First-principles data

| Crystal | Space group | Case | Theory | Calculated band gap [eV] | experiment |
|---|---|---|---|---|---|
| L12 Ni3Pd(111) surface | - | slab thickness = 4.2 Å | r²SCAN | 0.0 | - |
| WMo3SSe7 | #8 | - | optB86b-vdW | 0.9 | - |
| ScBiSb2Te6 | #6 | - | DFT-LDA | 0.3 | - |
| In2SeS | #156 | atomically thin sheet, 2L | HSE06@PBE | 1.8 | - |
| 1T-SnSSe | - | - | HSE06@PBE | 1.5 | SnSSe (alloy, P-3m1): band gap 1.59 eV (nanostructure, diffuse reflectance) |
| KInS2(110) surface | #122 | slab thickness = 5.1 Å | HSE06@PBE | 3.8 | - |
| Hf2Ag | I4/mmm | (001) surface, 17.7 Å film | GGA-PBE | 0.0 | - |
| Pb4S2SeTe | #160 | - | r2SCAN0 | 1.7 | - |
| GaInO3(0001) surface | #148 | slab thickness = 18.8 Å | r²SCAN | 2.3 | bulk GaInO3 (β-Ga2O3 type, C2/m): band gap 3.3 eV (approximate) |
| Ga2AlSb3(11-20) surface | #156 | slab thickness = 4.4 Å | HSE06@PBE | 1.7 | - |
| SiGe | #12 | - | HSE06@PBE | 1.1 | Si0.5Ge0.5 (alloy, amorphous): optical gap 1.43 eV (film, hydrogenated a-Si,Ge:H, about 50 at.% Ge, magnetron sputtered, Tauc plot) |
| HfSSe | C2/m | - | PBE+D3(BJ) | 0.4 | - |
| GaSb | - | slab cut parallel to the (110) plane, ~9 Å thick, outermost Sb replaced by P | GGA-PBE | 0.3 | - |
| Zr3TiS8 | - | atomically thin sheet | SCAN | 1.1 | - |
| AgBiMo2O8 | #82 | - | HSE | 3.4 | - |
| ScInN2 | #25 | - | r²SCAN | 1.8 | - |